| crystal | space group | case | observed | theory | remark | result |
|---|---|---|---|---|---|---|
| tetragonal Mg5Sc3 | I4/mmm | - | - | r2SCAN meta-GGA | - | volume per atom 22.9 Å³/atom |
| rhombohedral Ba2BiTaO6 | R-3 | - | - | r2SCAN meta-GGA | - | median optical transition energy E_med 7.085 eV |
| Mg2Cd2S3Se | R3m | - | - | HSE06 hybrid DFT | - | computed smallest valence-to-conduction band gap at the same k-point 2.280 eV |
| cubic Rb3CrTe4 | I-43m | (001)-plane biaxial strain: -1.5% | - | HSE12s | - | computed band-gap energy 0.00 eV |
| monoclinic In2AlGa2P4As | Cm | uniaxial strain ∥ [100]: -2.4% | - | PET-OMat-S (machine-learned potential) | - | volume per atom 23.1 Å³/atom |
| GaTaO4 | C2/m | - | - | HSE06 hybrid DFT | - | computed smallest valence-to-conduction band gap at the same k-point 6.053 eV |
| tetragonal Cu5AgP | P4/mmm | - | - | r2SCAN meta-GGA | - | optical reflectance for 589 nm light 57.77 %; n(589 nm) 2.249; imaginary refractive index (589 nm) 3.278; n(193 nm) 1.282; imaginary refractive index (193 nm) 1.639 |
| rhombohedral Pd3Ni2AgIn2 | R3m | - | - | DFT (PBEsol) | - | enthalpy of formation -0.20 eV/atom |
| tetragonal Ag2InO4 | I4_1/a | - | - | MACE-MPA-0 (machine-learned potential) | without LO-TO splitting | highest optical phonon frequency at Γ 532 cm^-1 |
| orthorhombic Nb3GaN | Cmcm | - | - | AM05 | - | DOS near E_F (about ±0.2 eV) 0.492 states/eV per atom |
| cubic Co7Ge | Fm-3m | - | - | HSE06 hybrid DFT | - | DOS near E_F (about ±0.2 eV) 0.282 states/eV per atom; spin polarization ratio near the Fermi energy 1.05 %; maximum site-projected spin moment 1.785 μB |
| cubic CaB6 | Pm-3m | - | bulk modulus = 170 GPa (powder, synchrotron XRD in a diamond anvil cell at room temperature) | PET-OMat-S (machine-learned potential) | - | incompressibility 134 GPa |
| trigonal Li2ThBi2 | P-3m1 | under 1 GPa | - | HSE06 hybrid DFT | - | computed smallest valence-to-conduction band gap at the same k-point 1.270 eV; hole effective mass (harmonic mean over directions) 0.219 m_e |
| tetragonal LaSc3Co4Ge2Si2 | I4mm | (001)-plane biaxial strain: -3% | - | r2SCAN meta-GGA | - | E_strain 18.35 meV atom⁻¹; mean in-plane normal stress in the tension-positive convention -6.363 GPa |
| orthorhombic Pt5NiGe3 | Amm2 | - | - | r2SCAN meta-GGA | - | enthalpy of formation -0.37 eV/atom |
| C4H20B4Cl2N2O6 | P-1 | at 2 GPa | - | revM06 | - | computed band-gap energy 7.27 eV |
| triclinic Cd2SiGeP3Sb | P1 | - | - | DFT (PBEsol) | - | enthalpy of formation -0.07 eV/atom |
| rhombohedral InGaZnO4 | R3m | (11-20)-plane biaxial strain: +1.5% | - | GAM | - | hole effective mass (harmonic mean over directions) 1.174 m_e; E_strain 3.180 meV atom⁻¹; mean in-plane normal stress in the tension-positive convention 3.520 GPa |
| hexagonal LaYO3 | P-6m2 | (0001)-plane biaxial strain: -1.6% | - | MACE-MPA-0+D3(BJ) (machine-learned potential) | - | volume per atom 20.1 Å³/atom |
| orthorhombic CsKS | Pnma | cell parameters taken from RbKS | - | r2SCAN meta-GGA | - | isotropic shear modulus μ (Hill approximation) 10.81 GPa; E_VRH 28.63 GPa; VRH Poisson's ratio 0.325; aggregate compressional wave velocity V_P 3.463 km s⁻¹; speed of sound (shear waves, polycrystal) 1.764 km s⁻¹ |
| D03 Fe3Si | - | - | ordered moment = 2.4 μB (for Fe) | r2SCAN+rVV10 | - | DOS near E_F (about ±0.2 eV) 0.701 states/eV per atom; ⟨v_F⟩ 4.162 10⁵ m/s; spin polarization ratio near the Fermi energy -39.06 %; maximum site-projected spin moment 2.645 μB |
| PtNi6Au | P4/mmm | - | - | PET-OMat-S (machine-learned potential) | - | frequency of the lowest Γ-point optical mode (negative values denote imaginary frequencies) 93.54 cm^-1 |
| orthorhombic TaNbMo14 | Cmmm | - | - | DFT (PBEsol) | - | DOS near E_F (about ±0.4 eV) 0.577 states/eV per atom |
| ramsdellite TiO2 | Pnma | uniaxial strain ∥ [010]: +1.5% | unstrained TiO2 (Pnma): volume = 11.43 Å³/atom (diffraction) | GFN1-xTB (tight binding) | - | volume per atom 9.9 Å³/atom |